DFT results

Q: What does r2SCAN give for orthorhombic barium manganese oxide BaMn2O3 (No. 71)?
A: The cell volume per atom is 14.0 Å3/atom.
In experiments on it, the volume is 14.23 Å³/atom (diffraction).